Simulation summary

Q: What does hybrid DFT (HSE06) give for SnO (Pmn21)?
A: The calculated least direct gap is 2.77 eV.
Measurements on SnO (P4/nmm) find a smallest direct gap of 2.27 eV.

Q: What does hybrid DFT (HSE06) give for BaP2 (P21/c)?
A: The calculated least direct gap is 1.12 eV and the calculated band gap with spin-orbit coupling is 1.12 eV.

Task: estimate the HSE06+D3 result for Hg3BeTe4 (I-42m).
Answer: calculated least direct gap 1.02 eV, calculated band gap with spin-orbit coupling 0.71 eV, density 7.81 g/cm³ and energy above competing phases 12 meV/atom

Task: estimate the hybrid DFT (HSE06) result for LaNbO4 (I41/a).
Answer: calculated least direct gap 5.85 eV
As measured, LaNbO4 (monoclinic fergusonite, C2/c) has a band gap of 4.35 eV (powder, UV-vis diffuse reflectance).

Task: estimate the DFT (r2SCAN) result for pucherite (BiVO4).
Answer: calculated least direct gap 2.85 eV

Q: What does hybrid DFT (HSE06) give for CuHg2BSe4 (I-4)?
A: The calculated least direct gap is 0.76 eV, the density is 7.30 g/cm³ and the energy above competing phases is 25 meV/atom.

Q: What does hybrid DFT (HSE06) give for CdIn2S4 (Fd-3m)?
A: The calculated least direct gap is 2.35 eV and the calculated band gap with spin-orbit coupling is 2.22 eV.
In the lab, it shows a smallest direct gap of 2.62 eV (300 K, absorption) and a band gap of 2.28 eV (spinel, 300 K, indirect, allowed, optical).

Q: What does DFT (r2SCAN) give for AgNb3O8 (Ibam)?
A: The calculated least direct gap is 1.90 eV.

Task: estimate the HSEsol result for CaNbO4 (P21/c).
Answer: calculated least direct gap 4.29 eV, calculated band gap with spin-orbit coupling 4.23 eV, density 4.57 g/cm³ and energy above competing phases 86 meV/atom

Q: What does r2SCANh give for KCu2VSe4 (Ama2)?
A: The calculated least direct gap is 1.72 eV, the density is 4.45 g/cm³ and the energy above competing phases is -3 meV/atom.

Q: What does hybrid DFT (HSE06) give for BaZr(BO3)2 (R-3c)?
A: The calculated least direct gap is 6.04 eV and the calculated band gap with spin-orbit coupling is 6.04 eV.

Task: estimate the hybrid DFT (HSE06) result for monoclinic KErW2O8 (remark: 4f levels left out).
Answer: calculated least direct gap 5.15 eV and calculated band gap with spin-orbit coupling 5.08 eV

Q: What does hybrid DFT (HSE06) give for BaCuScS3 (Cmcm)?
A: The calculated least direct gap is 2.00 eV.
When BaCuScS3 (Cmcm) is measured, the optical gap is 2.06 eV (at an unstated temperature, by diffuse reflectance, on a powder).

Q: What does hybrid DFT (HSE06) give for ScB3O6 (Ibam)?
A: The calculated least direct gap is 5.86 eV.

Q: What does hybrid DFT (HSE06) give for NaYSe2 (R-3m)?
A: The calculated least direct gap is 3.73 eV.

Q: What does hybrid DFT (HSE06) give for columbite-type MgV2O6 (Pbcn)?
A: The calculated least direct gap is 3.61 eV.